DFT results

The (010) surface of Mg2Cd3STe4 [Cm] (6.7 Å film) was studied in HSE06, where its electron affinity χ equals 3.33 eV.

The V(O)× defect in MoOCl3 [P21/c] (40-atom host supercell) was studied in HSE12, where its calculated widest DOS gap near the Fermi level E_F equals 2.400 eV, its calculated E_gap (HOMO-LUMO) equals 2.400 eV, its net spin magnetic moment per cell equals 10 μ_B and its max. atomic spin moment m_s equals 2.138 μ_B.

Y3PSe2 [P-3m1] was studied in HSE06 (remark: doubtful: it includes the strain energy of another functional's geometry), where its ΔE_f equals -2.01 eV atom⁻¹.

Sc3TiPd4 [Fmmm] was studied in PBEsol, where its lattice parameter along the a axis equals 6.486 angstrom, its lattice constant b equals 6.536 angstrom, its c-axis length equals 12.79 angstrom, its mass per unit volume equals 7.454 g cm⁻³, its ⟨d_NN⟩ equals 2.777 angstrom and its mean nearest-neighbour (NN) distance of palladium for a coordination number of 14 equals 2.989 angstrom.

A (100)-oriented slab of YNiSiN (thickness ≈ 7 Å, indices referred to the ordered cell, Co substituted for the outermost Ni) was studied in PBEsol, where its near-Fermi-level density of states (DOS, window half-width ≈ 0.2 eV) equals 0.432 states/eV per atom.

Within r2SCAN, InGaAlAs3 [P3m1] is found to have a hole conductivity effective mass (directional harmonic mean) of 0.141 mₑ.

Cd substituting for Al in CaCu2AlS4 [I-42m] (1 in 4) was studied in r2SCAN+D3(BJ)-ATM, where its substitutional energy equals 2.58 eV.

Within PBEsol, SrY2O4 [Cmcm] is found to have a V/N of 14.6 A^3/atom. When SrY2O4 (Pnma) is measured, the volume is 14.58 Å³/atom (diffraction).